Calculated properties

Al3In5N4P4 (space group Cm)
functional: SevenNet-l3i5 (machine-learned potential)
formation enthalpy: -0.22 eV atom⁻¹

MgZnO2 (space group Cm)
functional: PBE
mean Zn–neighbor distance (4 nearest neighbors): 2.010 angstrom
mean Mg–neighbor distance (4 nearest neighbors): 1.987 angstrom

monoclinic Mg3NiF8 (space group #10), neutral H interstitial, 24-atom supercell, referenced to the pure elements
functional: PBEsol
E_f: 1.70 eV

Cu (copper), (001) face, 10.9 Å thin film
functional: PBE
surface formation energy: 1.42 J m⁻²
observed: Cu (Fm-3m): mean surface energy = 1.725 J/m² (crystal-vapour)

PtNi3Si4 (space group R3), neutral Pt-on-Si antisite (next to 6 Ni, 1 Pt and 6 Si), 32-atom cell
functional: PBEsol
DOS within ~0.4 eV of EF: 0.325 states/eV per atom

trigonal ordered Cd0.5Zn0.5O (space group #156)
functional: PBEsol
lattice constant a: 3.379 angstrom
lattice parameter c: 5.636 angstrom

BC8 tin
functional: optB86b-vdW
computed energy gap: 0.00 eV
observed: Sn (Fd-3m): band gap = 0 eV (at an unstated temperature)

tetragonal Li4Cu3AgS4 (space group #121)
functional: PBEsol
remark: doubtful: the gap is so narrow that the bands may be inverted
average electron effective mass: 0.07 m_0